DFT-r2SCAN gives cesium palladium selenide (Cs2Pd3Se4) [R-3m] a net spin moment of 0.00 μB/atom.
r²SCAN+rVV10 gives CaAlSiH [P3m1] a computed band gap E_g of 0.60 eV.
r²SCAN+rVV10 predicts that ScSbSe2S [Pnma] has a net spin moment of 0.00 μB/atom.
an independent-particle absorption spectrum (r²SCAN+U, shifted to HSE06's gap) gives manganese hafnium fluoride (MnHfF6) [Pmn2_1] (gap: HSE06, wavelength: 589, thickness: 500) a computed optical absorption edge minus bandgap of 0.09 eV, a polarization-dependent absorption edge shift of 0.38 eV, a linear absorption coefficient at a wavelength of 589 nm of 0.00 per μm, a theoretical maximum solar cell efficiency for a film 500 nm thick of 0.0 % and an Abbe number of 82.9.
r²SCAN+rVV10 gives thallium niobium oxide (TlNbO4) [C2/c] a density ρ of 8.17 g/cm3, a formation energy ΔE_cp relative to the most competing phases of 45 meV/atom and a cohesive energy E_c of 5.47 eV per atom.
DFT-PBE predicts that CoSeS [P2_13] has a maximum local magnetic moment of 0.84 μ_B, a saturation magnetisation μ_0M_s of 0.24 T, an absolute spin polarisation at the Fermi level of 37 % and an energy of the lowest non-ferromagnetic order relative to the ferromagnetic state of 22 meV per magnetic atom.
GW (G₀W₀@r²SCAN) gives Rb2GeBr6 [Fm-3m] (start: r²SCAN) a computed band gap E_g of 2.76 eV.
DFT-HSE06 gives ordered Mg0.2Cd0.8Te0.2Se0.8 [I-4] a computed band gap E_g of 1.84 eV.
r²SCAN+rVV10 gives Cs2LiCo(CN)6 [Fm-3m] (nonmagnetic calculation) a formation energy of -0.27 eV per atom.
DFT-r2SCAN gives ordered Zr0.5Ti0.5 [P-6m2] a density ρ of 5.64 g/cm3, a formation energy ΔE_cp relative to the most competing phases of 100 meV/atom, a cohesive energy E_c of 5.09 eV per atom and a density of states at the Fermi level of 0.87 per eV per atom.
HSE06+D3 predicts that lithium magnesium thorium nitride (Li2MgTh2N4) [R-3m] has an atomic volume of 13.1 A^3/atom.
In experiments on RhSi (P213), the formation enthalpy is -122.17 kJ/mol. DFT-r2SCAN predicts that rhodium silicide (RhSi) [Pnma] has a formation energy of -0.85 eV per atom.
r²SCAN+rVV10 gives As2SeS2 [P2_1/c] a formation energy of -0.17 eV per atom.
DFT-r2SCAN predicts that lithium tantalum sulfide (LiTaS2) [R3m] has a shear elastic modulus of 62.7 GPa and an E-modulus of 153 GPa.
DFT-HSE06 gives barium strontium oxide (BaSr5O6) [P4/mmm] a computed minimum direct band gap of 3.65 eV, a density ρ of 5.20 g/cm3 and a formation energy ΔE_cp relative to the most competing phases of 21 meV/atom.
DFT-r2SCAN predicts that HoHO [F-43m] has a formation energy of -2.54 eV per atom.
DFT (LDA) gives cesium aluminum fluoride (Cs3Al2F9) [R3m] a formation energy of -3.53 eV per atom.
DFT-r2SCAN predicts that neptunium plutonium boride (NpPuB8) [Cmmm] has a density ρ of 9.18 g/cm3, a formation energy ΔE_cp relative to the most competing phases of 1 meV/atom, a cohesive energy E_c of 6.31 eV per atom and a density of states at the Fermi level of 0.47 per eV per atom.
In the lab, Li2O (Fm-3m) shows an electronic permittivity of 2.68 (infrared reflectivity). DFT-r2SCAN predicts that lithium oxide (Li2O) [Fm-3m] has an ε_∞ (r2SCAN) of 2.74.
DFT-PBE gives La3Ga4Cl [I4/mcm] a density ρ of 6.28 g/cm3, a formation energy ΔE_cp relative to the most competing phases of -40 meV/atom, a cohesive energy E_c of 4.09 eV per atom and a density of states at the Fermi level of 0.37 per eV per atom.
DFT-r2SCAN gives NaAlSeCl2 [Ima2] a density ρ of 2.50 g/cm3, a formation energy ΔE_cp relative to the most competing phases of 13 meV/atom and a cohesive energy E_c of 3.61 eV per atom.
PBEsol, at 300 K with vibrations gives Pt3Ag3In8Al4 [P4/mmm] an atomic volume at 300 K with phonon contributions (PBEsol) of 21.13 A^3/atom.
DFT-PBE predicts that NpOsGa intermetallic [Imma] has a maximum local magnetic moment of 3.13 μ_B, a saturation magnetisation μ_0M_s of 0.00 T, an absolute spin polarisation at the Fermi level of 0.0 % and an energy of the lowest non-ferromagnetic order relative to the ferromagnetic state of -3 meV per magnetic atom.
DFT-PBE predicts that strontium platinum germanide (Sr2PtGe) [Cmcm] has a density ρ of 7.10 g/cm3, a formation energy ΔE_cp relative to the most competing phases of 74 meV/atom, a cohesive energy E_c of 3.80 eV per atom and a density of states at the Fermi level of 0.21 per eV per atom.
DFT-r2SCAN predicts that lithium gadolinium molybdenum oxide (LiGd2MoO6) [C2/m] has a formation energy of -2.95 eV per atom.
r²SCAN+U gives LiMnSbO4 [Imma] a density ρ of 5.04 g/cm3 and a formation energy ΔE_cp relative to the most competing phases of 28 meV/atom.
r²SCAN0 gives KBePO4 [Pna21] a computed minimum direct band gap of 8.35 eV, a density ρ of 2.76 g/cm3 and a formation energy ΔE_cp relative to the most competing phases of -90 meV/atom.
DFT-HSE06 predicts that BeGa3SbTe4 [P1] has a computed band gap E_g of 1.76 eV.
r²SCAN+rVV10 gives hafnium tin sulfide (HfSnS3) [Pnma] a reaction energy for loss of sulfur as a solid of 1.10 eV per atom and a mass of sulfur liberated in step 1 relative to initial sample mass of 8.1 %.
DFT-r2SCAN predicts that sodium strontium nickel nitride (NaSr2Ni2N3) [I4/mmm] has an atomic volume of 17.2 A^3/atom.
DFT-PBE predicts that Ca2Er2Mg3 intermetallic [I4/mmm] has a bulk modulus of 31 GPa.
DFT-PBE gives U2Ag9Al8 intermetallic [R-3m] a density ρ of 7.85 g/cm3, a formation energy ΔE_cp relative to the most competing phases of 98 meV/atom, a cohesive energy E_c of 3.33 eV per atom and a density of states at the Fermi level of 0.65 per eV per atom.